Computed values

1. Cu2Rb2S4Ti in P4_2/mcm: HSE06+D3 formation energy -1.22 eV/atom
2. rutile CoF2: vdW-DF2 formation energy -2.13 eV/atom [observed: formation enthalpy -692.9 kJ/mol (298 K)]
3. GaGd4S9Sb in Aea2: DFT (PBE) formation energy -1.56 eV/atom
4. CaZnOS in P63mc: rev-vdW-DF2 formation energy -2.00 eV/atom
5. H3InO3 in R-3: vdW-DF2 formation energy -1.27 eV/atom [observed: H3InO3 (Im-3): formation enthalpy -895.4 kJ/mol, or -1.326 eV/atom (298 K)]
6. zinc-blende InSb in F-43m: r2SCANh formation energy -0.29 eV/atom [observed: formation enthalpy -34.1 kJ/mol (298 K, tin solution calorimetry)]
7. Na2Ga2GeS6 in Fdd2: DFT (PBE) formation energy -0.82 eV/atom
8. Fe2O4Si olivine: B3LYP formation energy -2.23 eV/atom [observed: formation enthalpy -345.7 kcal/mol (298 K)]
9. D022 Al3V: optB88-vdW formation energy -0.29 eV/atom [observed: formation enthalpy -111 kJ/mol (at 298 K, by calorimetry)]
10. cotunnite-type Br2Pb: HSEsol formation energy -0.98 eV/atom [observed: formation enthalpy -278.7 kJ/mol (standard enthalpy quoted from a thermochemical table)]
11. Ge3Lu5 in P6_3/mcm: HSE06+D3 formation energy -0.95 eV/atom [observed: formation enthalpy -744.8 kJ/mol (298.15 K)]
12. paraelectric ISSb in Pnma: r2SCAN meta-GGA formation energy -0.37 eV/atom [observed: ISSb (phase not stated): formation enthalpy -25.4 kcal/mol (vapour pressure measurement)]
13. o-MnO3Tb: rVV10 formation energy -2.85 eV/atom
14. CdCs2Se8Sn3 in P2_12_12_1: PBE0 formation energy -0.78 eV/atom
15. Li2O3Si in Cmc2_1: MS2 formation energy -2.59 eV/atom [observed: formation enthalpy -2.8476 eV/atom (298 K)]
16. FeSi-type OsSi in P2_13: r2SCANh formation energy -0.47 eV/atom [observed: formation enthalpy -65.2 kJ/mol (298 K)]
17. B2 AlPd in Pm-3m: optB88-vdW formation energy -0.86 eV/atom [observed: AlPd (phase not stated): formation enthalpy -39 kcal/mol, or -0.846 eV/atom (298 K)]
18. CsCuS6 in P-1: DFT-LDA formation energy -0.39 eV/atom
19. BaCuFTe in P4/nmm: r2SCAN meta-GGA formation energy -2.14 eV/atom
20. galena (PbS) in Fm-3m: MACE-MPA-0 (a learned potential that was trained on PBE), at its own relaxed structure and not DFT's formation energy -0.54 eV/atom [observed: formation enthalpy -100.4 kJ/mol (298 K)]
21. PYb in Fm-3m: DFT (PBEsol) formation energy -1.25 eV/atom
22. GdB6 in Pm-3m: rVV10 formation energy -0.46 eV/atom
23. Ag2O2Pd in Immm: r2SCAN+D4 formation energy -0.34 eV/atom
24. Ba4Cu3Ge20 in Pm-3n: LAK formation energy -0.23 eV/atom
25. Nd10OSe14 in I4_1/acd: rVV10 formation energy -2.00 eV/atom
26. B6Ca in Pm-3m: r2SCAN meta-GGA formation energy -0.48 eV/atom [observed: formation enthalpy -28.6 kcal/mol (298 K)]
27. β-brass (CuZn) in Pm-3m: HSEsol formation energy -0.13 eV/atom [observed: formation enthalpy -23.45 kJ/mol (β′, 298 K)]
28. defect chalcopyrite Ga2Se4Zn: BEEF-vdW formation energy -0.65 eV/atom
29. Ag5IO6 in R-3c: r2SCAN0 formation energy -0.26 eV/atom
30. Fe2CoGa in F-43m: HSE06 hybrid DFT formation energy -0.09 eV/atom
31. B6Ce in Pm-3m: HSE06 hybrid DFT formation energy -0.59 eV/atom [observed: formation enthalpy -81 kcal/mol (298 K)]
32. cubic BaTiO3 in Pm-3m: B3LYP formation energy -3.35 eV/atom [observed: BaTiO3 (P4mm): formation enthalpy -1659.8 kJ/mol, or -3.4405 eV/atom (298 K)]